DFT results

Within r2SCAN, Ge2LaSr [Pmc21] is found to have a compression modulus of 53 GPa.
Within r2SCAN, Al14Co3Y2 [P63/mmc] is found to have a compression modulus of 117 GPa.
CHoRh3 [Pm-3m] was studied in r2SCAN, where its compression modulus equals 218 GPa.
Within r2SCAN, CS4Y5 [I4/mmm] is found to have a compression modulus of 98 GPa.
Within r2SCAN, TaFeRuGe [F-43m] is found to have a compression modulus of 223 GPa.
FeGeS [P21/c] was studied in r2SCAN, where its compression modulus equals 141 GPa.
As measured, C3Mg2 (C2/m) has a bulk modulus of 103 GPa (powder, X-ray diffraction in a diamond anvil cell). C3Mg2 [C2/m] was studied in r2SCAN, where its compression modulus equals 117 GPa.
Within r2SCAN, RbNb2PS10 [Pc] is found to have a compression modulus of 16 GPa.
Within r2SCAN+rVV10, C14H14N2O [P-1] is found to have a compression modulus of 12 GPa.
Within r2SCAN, YNi2In [Pmma] is found to have a compression modulus of 99 GPa.
Within r2SCAN, Ca3ZrZn4 [P4/mmm] is found to have a compression modulus of 49 GPa.
Within r2SCAN+rVV10, Nb2PtS4Se2 [C2/m] is found to have a compression modulus of 48 GPa.
Within r2SCAN, AlBa2CuZn6 [R-3m] is found to have a compression modulus of 55 GPa.
Al3Sn4Y2 [Cmce] was studied in r2SCAN, where its compression modulus equals 66 GPa.
Within r2SCAN, Ba2CaLa [P4mm] is found to have a compression modulus of 12 GPa.
Within r2SCAN+rVV10, Ge3F8 [P21/c] is found to have a compression modulus of 31 GPa.